DFT results

Q: What does DFT (r2SCAN) give for Ba3SiS5 (space group I4/mcm)?
A: The volume is 27.1 Å³/atom.
Measurements on Ba3SiS5 (Pnma) find a volume of 27.44 Å³/atom (diffraction).

Q: What does DFT (r2SCAN) give for Sc2AlC (space group P63/mmc)?
A: The volume is 17.6 Å³/atom.

Q: What does SG4 give for hcp Re (space group P6$_{3}$/mmc)?
A: The volume is 14.6 Å³/atom.
As measured, it has a volume of 14.71 Å³/atom (diffraction).

Task: estimate the HISS+SOC result for chalcopyrite CuGaS$_{2}$ (-2% uniaxial strain along [110]).
Answer: volume 18.5 Å³/atom
Experiment gives unstrained CuGaS2 (I-42d) a volume of 18.75 Å³/atom (diffraction).

Q: What does DFT (PBEsol) give for PbGe4O9 (space group C2)?
A: The volume is 12.8 Å³/atom.
Measurements on it find a volume of 12.59 Å³/atom (diffraction).

Task: estimate the MACE-MPA-0 (machine-learned potential) result for orthorhombic FeCoB (space group Ima2).
Answer: volume 8.8 Å³/atom

Q: What does BEEF-vdW give for Co8SnGe (space group C2/m)?
A: The volume is 13.6 Å³/atom.

Task: estimate the DFT (PBEsol) result for monoclinic In$_{3}$GaAsP$_{3}$ (space group Pm).
Answer: volume 24.6 Å³/atom

Q: What does DFT (PBEsol) give for trigonal MoSiGe (space group P3$_{2}$12) (-0.75% biaxial strain in the (0001) plane)?
A: The volume is 13.9 Å³/atom.

Q: What does DFT (PBEsol) give for CaIrRh (space group Imma)?
A: The volume is 17.3 Å³/atom.

Q: What does hybrid DFT (HSE06) give for rhombohedral Pb$_{2}$ZrHfO$_{6}$ (space group R3m)?
A: The volume is 14.5 Å³/atom.

Q: What does MACE-MPA-0 (machine-learned potential) give for rhombohedral Pb$_{4}$SnTe$_{5}$ (space group R-3m) (-3% biaxial strain in the (0001) plane)?
A: The volume is 33.9 Å³/atom.